Within DFT-HSE06, wurtzite MgTe (P63mc, #186) is found to have a calculated E_gap of 3.28 eV. Experiment gives it a band gap of 3.49 eV (β, wurtzite, direct).

Within DFT-HSE06, Ba2Os3O8 (C2/m, #12) is found to have a calculated E_gap of 0.00 eV.

Within DFT-HSE06, SrB2O3F2 (P31m, #157) is found to have a calculated E_gap of 8.87 eV.

La2As4O8BrCl (I4/mmm, #139) was studied in DFT-r2SCAN, where its calculated E_gap equals 0.59 eV.

Within DFT (LDA), Pu2Pt2Ge (P4/mbm, #127) (remark: not the ground state) is found to have a calculated E_gap of 0.00 eV.

Within DFT-HSE06, RbYO2 (P63/mmc, #194) (at p = 10 GPa) is found to have a calculated E_gap of 5.38 eV.

YbFCl (P4/nmm, #129) (at p = 6 GPa) was studied in DFT-HSE06 (remark: doubtful: two programs disagree under PBEsol; 4f levels left out), where its calculated E_gap equals 7.13 eV.

Within DFT-HSE06, SrCaS2O8 (R-3, #148) is found to have a calculated E_gap of 8.07 eV.

Within PBEsol+DMFT, TaRuAgO6 (P312, #149) is found to have a calculated E_gap of 0.00 eV.

Within DFT-HSE06, Nb5Au3 (P4/mmm, #123) is found to have a calculated E_gap of 0.00 eV.

Within DFT-HSE06, Sr2ZrPbO6 (C2/m, #12) is found to have a calculated E_gap of 3.79 eV.

Mg2Si (Pnma, #62) (+1.6% uniaxial strain parallel to [001]) was studied in DFT-r2SCAN, where its calculated E_gap equals 0.00 eV. As measured, unstrained Mg2Si (Fm-3m) has a band gap of 0.8 eV (approximate value).

Within DFT-HSE06, Ba2TlNbO6 (R-3, #148) (+1.6% uniaxial strain parallel to [0001]) is found to have a calculated E_gap of 3.67 eV.

Ag2O3 (Fdd2, #43) was studied in GW (G₀W₀@HSE06), where its calculated E_gap equals 1.88 eV.

Ni3Au2AgPb2 (Amm2, #38) was studied in MS-B86bl, where its calculated E_gap equals 0.00 eV.

Within DFT-HSE06, Rh2Cu3Pt3 (C222, #21) is found to have a calculated E_gap of 0.00 eV.

Within mBJ, chalcopyrite ZnSiP2 (I-42d, #122) (ε_biax = +1.6% in the (001) plane, all other strains zero) is found to have a calculated E_gap of 2.05 eV. When unstrained ZnSiP2 (chalcopyrite, I-42d) is measured, the band gap is 2.1 eV.

Within DFT-PBEsol, In3As2Sb (Immm) (+3% biaxial strain in the (001) plane, other dimensions held) is found to have a calculated E_gap of 0.00 eV.

Cu3AsSe4 (P-43m, #215) (-1% uniaxial strain parallel to [001]) was studied in DFT-HSE06, where its calculated E_gap equals 0.00 eV. In experiments on unstrained Cu3AsSe4 (I-42m), the band gap is 0.88 eV (298 K).

Within DFT-PBEsol, CdSnSeTe (I-4m2, #119) is found to have a calculated E_gap of 0.00 eV.

AgAlSe2 (Ama2) was studied in DFT-HSE06, where its calculated E_gap equals 0.57 eV. Experimentally, AgAlSe2 (I-42d) has a band gap of 2.5 eV.

AgCuBrI (P3m1) was studied in DFT-HSE06, where its calculated E_gap equals 2.12 eV.

Within DFT-PBEsol, SnTiSe4 (P-42c, #112) (at p = 1.5 GPa) is found to have a calculated E_gap of 0.00 eV.

Within DFT-r2SCAN, SrSc2S4 (I422) (on the lattice of SrAl2S4) is found to have a calculated E_gap of 1.72 eV.

MnAuZn6 (P4/mmm, #123) (AFM, alternating (100) planes) was studied in DFT-r2SCAN, where its calculated E_gap equals 0.00 eV.

Within DFT-PBEsol, MgHf2Ni9 (P4/mmm, #123) ((001) biaxial strain, ε = +1.6%) is found to have a calculated E_gap of 0.00 eV.

Within DFT (LDA), C10H8Br2F2N2Pd (P-1, #2) is found to have a calculated E_gap of 2.28 eV.

Within DFT-HSE06, Mn3FeGe2F12 (C2, #5) (at the lattice parameters of Mn3FeSn2F12) is found to have a calculated E_gap of 3.97 eV.

Within PBEsol+DMFT, Mg4MnSTe4 (I-4) is found to have a calculated E_gap of 2.60 eV.

Ba3BiO (Pm-3m) (+2% biaxial strain in the (111) plane, other dimensions held) was studied in DFT-r2SCAN, where its calculated E_gap equals 0.00 eV.

Within DFT-r2SCAN, Ga13P2 (R-3m, #166) is found to have a calculated E_gap of 0.00 eV.

Within vdW-DF3-opt2, In2GaP3 (P-4m2, #115) is found to have a calculated E_gap of 0.55 eV.